Computed values

Compound	Space group	System	Functional	Remark	Result	experiment
Cr5 La3 O14 Si1	P3, no. 143	-	PBE+U	-	maximum local spin moment 2.960 μ_B	-
Nb1 S2 Se2 W1	P$\bar{6}$m2, no. 187	-	optB88-vdW	-	average DOS within approximately ±0.2 eV of the Fermi level 0.503 states/eV per atom	-
wurtzite BP	P63mc	-	DFT (LDA)	-	direction-averaged hole mass m$_h$ (harmonic mean) 0.375 m_0	-
Ca1 Mg2 N2	P$\bar{3}$m1, no. 164	-	PET-OMat-S (machine-learned potential)	-	V/N 13.4 Å³ per atom	-
Hf1 S8 Sn2 Ti1	C2/m, no. 12	-	DFT (PBE)	-	V/N 23.3 Å³ per atom	-
WNbSe2Te2	P3m1	-	r²SCAN+rVV10	doubtful: the average over energy may be far from the value at the Fermi level itself, and can even change the other way	average DOS within approximately ±0.2 eV of the Fermi level 0.534 states/eV per atom	-
Hf1 Zr1	P$\bar{6}$m2, no. 187	-4.5% biaxial strain parallel to (0001)	DFT (r2SCAN)	-	cell length a 3.073 angstrom; length of lattice vector c 5.275 angstrom; density 10.38 g/cc; mean nearest-neighbor separation 3.073 angstrom; minimum first-shell coordination distance d$_{min}$ of Zr 3.073 angstrom; distance from Zr to its farthest first-shell neighbor 3.179 angstrom	-
Cs1 Li1 O4 W1	I$\bar{4}$, no. 82	-	DFT (PBE)	-	V/N 21.6 Å³ per atom	-
Ag2 Nb1 O6 Ta1	C2, no. 5	-	DFT (r2SCAN)	doubtful: the cells may differ in a second way, such as a distortion that only some of them made, so their differences needn't come from the stated change	calculated minimum vertical band gap 1.951 eV	-
In2Ga2AlN5	C2221	-0.5% uniaxial strain along [010]	CHGNet 0.3.0+D3(BJ) (machine-learned potential)	-	strain energy per atom 0.061 meV atom⁻¹; uniaxial stress (+ tensile, − compressive) -0.282 GPa	-
S6 Sn2 V1	P$\bar{3}$m1, no. 164	-1.5% axial strain in the [0001] direction	DFT (LDA)	-	average DOS within approximately ±0.2 eV of the Fermi level 0.337 states/eV per atom; spin polarization P close to the Fermi level 81.75 %; maximum local spin moment 1.089 μ_B	-
Be1 C1 Ge1 Te1	I2$_1$2$_1$2$_1$, no. 24	-	DFT (r2SCAN)	doubtful	average DOS within approximately ±0.2 eV of the Fermi level 0.086 states/eV per atom	-
C1 Ge4 Si7	Cm, no. 8	-	DFT (r2SCAN)	-	incompressibility 95 GPa	-
rock-salt InN	Fm$\bar{3}$m, no. 225	-	DFT (LDA)	without LO-TO splitting	ω$_{max}$(Γ) 276 1/cm	InN (F-43m): highest zone-centre phonon = 457 cm⁻¹ (film, Raman scattering)
Al3GaAs4	P-43m	-	GW (G0W0@PBEsol)	-	calculated E$_g$ 1.79 eV	Ga0.25Al0.75As (alloy, F-43m): band gap = 2.0 eV (300 K, indirect, Schottky barrier photoresponse)
2H-SiC	P6$_3$mc, no. 186	-1% axial strain in the [11$\bar{2}$0] direction	SevenNet-l3i5 (machine-learned potential)	-	lowest zone-center optical phonon frequency (negative if imaginary) 235.7 1/cm	-
C	Fmmm, no. 69	+1% axial strain in the [100] direction	rev-vdW-DF2	-	calculated E$_g$ 0.00 eV	unstrained C (diamond): band gap = 5.5 eV (indirect, CVD diamond, EELS)
Hf1 O6 Sn3	P4/mmm, no. 123	at p = 4 GPa	MACE-MPA-0 (machine-learned potential)	-	V/N 13.6 Å³ per atom	-
Hf1 K1 La1 O6 Ti1	F$\bar{4}$3m, no. 216	-	LAK	-	V/N 13.0 Å³ per atom	-
Al1 Ga1 In2 Lu2 N6	Pm, no. 6	-	MACE-MPA-0+D3(BJ) (machine-learned potential)	-	incompressibility 205 GPa	-
Mg2TiGeO6	R3	-0.5% biaxial strain in the (0001) plane	DFT (PBE)	-	strain component in the direction normal to (0001) 0.312 %	-
Ge1 O6 Si2	C222, no. 21	+2% (001) biaxial strain, out-of-plane dimension fixed	HSE06@PBE	-	calculated minimum vertical band gap 6.496 eV	-
orthorhombic NiGe	Pnma, no. 62	-	MACE-MPA-0 (machine-learned potential)	-	V/N 13.7 Å³ per atom	volume = 13.40 Å³/atom (diffraction)
C4 Lu1 Ru6 Y1	P6/mmm, no. 191	+0.75% biaxial strain parallel to (0001)	DFT (PBE)	-	calculated E$_g$ 0.00 eV	-
Gd2CuO4	I4/mmm	-	DFT (r2SCAN)	-	V/N 12.8 Å³ per atom	volume = 12.85 Å³/atom (diffraction)
In5 Sb1 Se9	-	free-standing 2D crystal	DFT (PBEsol)	-	direction-averaged hole mass m$_h$ (harmonic mean) 0.427 m_0	-
Zr8C3N5	C2/m	C2/m order with 54% unlike pairs	r²SCAN+rVV10	-	average DOS within approximately ±0.4 eV of the Fermi level 0.260 states/eV per atom; E − E(Cm ordering) -11.12 meV atom⁻¹	-
Co2 Fe3 Ni1	P4/mmm, no. 123	-0.5% biaxial strain parallel to (100)	DFT (PBE)	-	net magnetization 2.08 Bohr magnetons per atom	-
Nb1 Ta1 W2	P2/m, no. 10	-	DFT (LDA)	-	average DOS within approximately ±0.2 eV of the Fermi level 0.662 states/eV per atom	-
Au1 Lu1 Sn1	F$\bar{4}$3m, no. 216	-	DFT (PBE)	-	V/N 24.5 Å³ per atom	volume = 23.58 Å³/atom (diffraction)
Se6 Sn2 Zr1	-	free-standing 2D crystal	DFT (PBE)	-	IP 5.96 eV	-
Al1 As2 B3 N2	P3m1, no. 156	-	DFT (PBEsol)	-	V/N 11.0 Å³ per atom	-